Task: estimate the DFT-r2SCAN result for Ag1 Zn2 in Fd-3m, #227.
Answer: silver electric field gradient (V_zz) 0.00 ×10²¹ V/m², zinc electric field gradient (V_zz) -3.89 ×10²¹ V/m², asymmetry parameter of the electric field gradient at Zn 0.00, Zn quadrupolar coupling constant C_Q (absolute value) 11.5 MHz and max. NQR freq. (Zn) 3.44 MHz

Q: What does r²SCAN+U give for In1 O8 Sc1 W2 in P-3m1, #164?
A: The modulus of elasticity in shear is 19.2 GPa, the Young's modulus is 49.3 GPa, the Poisson's ratio ν is 0.29, the D_calc is 5.05 g/cc, the K is 32.7 GPa and the universal anisotropy is 1.0.

Task: estimate the r²SCAN+rVV10 result for Br2 H3 K5 in C2/m, #12.
Answer: energy above hull (E_hull) 17 meV/atom, E_coh 2.42 eV/atom and D_calc 2.16 g/cc

Task: estimate the DFT-r2SCAN result for C1 Cu1 Ru1 Y2 in P4/mmm, #123.
Answer: mean Bader effective charge Q_B of Y 1.70 e, mean Bader effective charge Q_B of Ru -0.65 e, mean Bader effective charge Q_B of Cu -1.15 e and mean Bader effective charge Q_B of C -1.60 e

Task: estimate the r²SCAN+U+rVV10 result for Co5 Cr1 O12 in P-1, #2.
Answer: m_h* along [1−10] 1.2 m₀

Q: What does r²SCAN+U give for FeGa2GeO6 in C2/c?
A: The hole effective mass along the c axis is 4.8 m₀.

Q: What does r²SCAN+U+rVV10 give for C6H12CaCoO12 in C2/c, #15?
A: The 2p orbital population per O atom (occupied states) is 4.9 and the oxygen 2p band centre (filled states only, valence band top at zero) is -3.83 eV.

Q: What does DFT-r2SCAN give for Ga1 La1 Ni1 P1 Rh1 in P4/nmm, #129?
A: The Ga quadrupolar coupling constant C_Q (absolute value) is 8.78 MHz, the max. NQR freq. (Ga) is 4.39 MHz, the phosphorus electric field gradient (V_zz) is 1.28 ×10²¹ V/m² and the asymmetry parameter of the electric field gradient at P is 0.00.

Q: What does DFT-r2SCAN give for Ge4 Mg1 Rh6 in P-6m2, #187?
A: The volume-normalised absorption cross-section of a small spherical particle in water over 400–700 nm is 15 μm²/μm³ and the volume-normalised absorption cross-section of a small spherical particle in water over 700–1350 nm is 4.6 μm²/μm³.

Task: estimate the DFT-r2SCAN result for Bi2 Hf1 Mg1 O6 in P2_1/c, #14.
Answer: Hf–O nearest-neighbor distance 2.09 Å, Mg–O nearest-neighbor distance 2.11 Å and Bi–O nearest-neighbor distance 2.24 Å

Task: estimate the DFT-r2SCAN result for Al3 Co1 Si2 Zr3 in P-62m, #189.
Answer: R(450 nm) 50 %, R(550 nm) 50 %, R(633 nm) 54 % and R(650 nm) 54 %

Q: What does r²SCAN+rVV10 give for Nb1 Rb2 S3 in P-1, #2?
A: The electron effective mass along a direction 15° from [1−1−1] is 1.3 m₀, the electron effective mass along a direction 9° from [110] is 3.5 m₀ and the electron effective mass along a direction 15° from [1−11] is 4.7 m₀.

Q: What does r²SCAN+rVV10 give for La6PtP2S3 in C2/m?
A: The 5d orbital population per La atom (occupied states) is 2.0, the 4f orbital population per La atom (occupied states) is 0.2, the occupied La 4f band centre relative to E_F is -2.65 eV, the 5d orbital population per Pt atom (occupied states) is 8.9, the occupied Pt 5d band centre relative to E_F is -3.62 eV and the 3p orbital population per P atom (occupied states) is 3.8.

Task: estimate the r²SCAN+U result for Fe2 O24 P6 Ti1 V3 in P1, #1.
Answer: formation energy -2.50 eV/atom

Task: estimate the DFT-r2SCAN result for Al1 O6 Pt1 Sr2 in P-1, #2.
Answer: unscreened plasma energy of the conduction electrons 2.31 eV, position of the lowest plasmon resonance 1.12 eV, optical transparency window width ΔE above the plasmon 1.94 eV, solar energy absorption of an opaque layer 78 %, T_lum (film thickness 10 nm) 90 % and width of the photon-energy range with hyperbolic dispersion 0.00 eV

Q: What does DFT-r2SCAN give for Ba1 Cu2 S4 Ti1 in I222, #23?
A: The electron effective mass is 1.60 m₀.

Task: estimate the r²SCAN+rVV10 result for C12H24Si3 in Fdd2.
Answer: K/G 2.17, longitudinal elastic wave velocity (v_l) 3.66 km s⁻¹, transverse wave speed c_T 1.96 km s⁻¹, average acoustic velocity 2.18 km s⁻¹, Debye temperature (Θ_D) 299 K and amorphous limit of the lattice thermal conductivity 0.89 W m⁻¹ K⁻¹

Task: estimate the r²SCAN+rVV10 result for F1 Ge1 Se1 in C2/m, #12.
Answer: formation energy -1.18 eV/atom

Task: estimate the DFT-r2SCAN result for Ni1 Rh2 Sc4 in R-3m, #166.
Answer: formation energy -0.73 eV/atom

Q: What does r²SCAN+rVV10 give for Al1 Ba2 Pu1 S5 in Cmc2_1, #36?
A: The electron effective mass is 11.00 m₀.

Q: What does r²SCAN+rVV10 give for Ba1 Bi2 K2 Pb1 in Pmc2_1, #26?
A: The modulus of elasticity in shear is 8.9 GPa, the Young's modulus is 23.5 GPa, the Poisson's ratio ν is 0.32, the D_calc is 5.83 g/cc, the K is 21.7 GPa and the universal anisotropy is 0.96.

Q: What does DFT-r2SCAN give for Ca2 Li2 O7 Si2 in P6_122, #178?
A: The electron effective mass is 0.54 m₀.

Task: estimate the r²SCAN+U result for La1 Mn7 O12 in C2/m, #12.
Answer: magnetic moment 1.40 Bohr magnetons per atom
In the lab, it shows a net moment of 0.2 μB/atom (a remanent moment, at a low temperature, by magnetisation measurements, on a polycrystal).

Task: estimate the DFT-r2SCAN result for B1 Cu3 Pd3 in Fd-3m, #227.
Answer: density of states at the Fermi level 0.25 per eV per atom

Q: What does DFT-r2SCAN give for Au2 La1 Sc3 in Pmc2_1, #26?
A: The modulus of elasticity in shear is 23.8 GPa, the Young's modulus is 64.3 GPa, the Poisson's ratio ν is 0.35, the D_calc is 7.83 g/cc, the K is 70.0 GPa and the universal anisotropy is 0.76.

Q: What does DFT-r2SCAN give for Ga7 Sr2 Zn1 in P-4m2, #115?
A: The mean atoms-in-molecules (AIM) basin volume for Sr is 19.2 Å3, the mean atoms-in-molecules (AIM) basin volume for Zn is 18.7 Å3 and the mean atoms-in-molecules (AIM) basin volume for Ga is 21.3 Å3.

Q: What does DFT-HSE06 give for Ir1 O6 Ru1 Sr1 in P312, #149?
A: The calculated direct band gap is 1.77 eV.

Q: What does DFT-r2SCAN give for Ta2 W1 in Cmcm, #63?
A: The density of states at the Fermi level is 0.82 per eV per atom.

Task: estimate the DFT-r2SCAN result for Ir1 Ni1 Rh6 in P4/mmm, #123.
Answer: maximum spin moment within an atomic sphere 0.90 μ_B

Task: estimate the DFT-r2SCAN result for Mg2PtGe in P63/mmc.
Answer: density of states at the Fermi level 0.18 per eV per atom

Task: estimate the r²SCAN+rVV10 result for In2 S3 in P6_1, #169.
Answer: 5s orbital population per In atom (occupied states) 0.9, indium 5s band centre (filled states only, valence band top at zero) -5.73 eV, 5p orbital population per In atom (occupied states) 1.5, 3p orbital population per S atom (occupied states) 4.6 and sulfur 3p band centre (filled states only, valence band top at zero) -1.91 eV

Q: What does r²SCAN+rVV10 give for C20H12Cl2N2Pd in P-1?
A: The H–C nearest-neighbor distance is 1.08 Å, the shortest C–C distance is 1.21 Å, the N–C nearest-neighbor distance is 1.34 Å, the N–Pd nearest-neighbor distance is 2.00 Å and the Pd–Cl nearest-neighbor distance is 2.33 Å.